Task: estimate the r2SCAN+rVV10 result for RaSnO3 (P63/mmc).
Answer: compression modulus 137 GPa

Task: estimate the DFT-PBEsol result for Hf2NbRh2B3 (Cmcm).
Answer: compression modulus 233 GPa

Q: What does r2SCAN+rVV10 give for Ca4 Li10 Na1 Nb1 S20 Si4 (#23)?
A: The compression modulus is 45 GPa.

Task: estimate the DFT-r2SCAN result for Al3 C3 La1 (#194).
Answer: compression modulus 150 GPa

Q: What does DFT-r2SCAN give for Al1 As1 Se2 Zn2 (#21)?
A: The compression modulus is 66 GPa.

Q: What does r2SCAN+rVV10 give for Ge23 Hg4 (#223)?
A: The compression modulus is 68 GPa.

Q: What does r2SCAN+rVV10 give for In1 Se1 (#156)?
A: The compression modulus is 22 GPa.
In the lab, In1 Se1 (R3m) shows a bulk modulus of 34.6 GPa (the Reuss average, a lower bound, from the elastic constants).

Q: What does DFT-r2SCAN give for Mg5 Pb1 Pd5 Rh1 (#47)?
A: The compression modulus is 107 GPa.